According to DFT-PBE, AuCu3-type Pb3La has an atomic volume of 30.8 Å³ per atom. Experimentally, Pb3La (Pm-3m) has a volume of 30.16 Å³/atom (diffraction).